DFT results

Within GFN1-xTB (tight binding), ordered Ge0.8Si0.2 (space group C2/m, #12) is found to have a theoretical maximum bandgap in the neighbourhood of the Fermi energy of 0.304 eV and a theoretical gap between the highest occupied and lowest unoccupied levels of 0.304 eV. As measured, Ge0.8Si0.2 (alloy, Fd-3m) has a band gap of 0.86 eV (single crystal).
An isolated sheet of ordered GeS0.5Se0.5 (space group P2_1/m, #11) (4-layer) was studied in rev-vdW-DF2, where its ionization potential (IP) equals 4.89 eV. Experimentally, GeS0.5Se0.5 (alloy, Pnma) has an ionisation energy of 5.6 eV (XPS).
A sheet of 2H-CdI2 (space group P-3m1) (1 layer) was studied in LDA, where its ionization potential (IP) equals 6.35 eV.
GeSi2N4 (space group P2_1/m, #11) was studied in MACE-MPA-0 (machine-learned potential), where its formation energy equals -0.81 eV atom⁻¹.
a (11-20)-oriented wurtzite AlN surface (9.4 Å thin film) was studied in PBE, where its theoretical energy gap equals 2.96 eV. In the lab, bulk AlN (2H, P63mc) shows a band gap of 6.2 eV (300 K).
Within r2SCAN, a sheet of Ta3CrSe8 is found to have a net spin moment of 0.14 μB/atom.
a (11-20)-oriented 2H-BaMnO3 surface (space group P6_3/mmc, #194) (11.5 Å thin film) was studied in PBE (remark: not the ground state), where its ⟨d_NN⟩ equals 2.071 Å, its distance between the top and bottom atomic planes of the slab equals 10.85 Å and its shortest interatomic contact equals 1.846 Å.
Within LDA (VWN), a (110)-oriented CsCl-type AuMg surface (4.6 Å thin film) (remark: doubtful: it includes the strain energy of another functional's geometry) is found to have a surface energy of 1.05 J/m².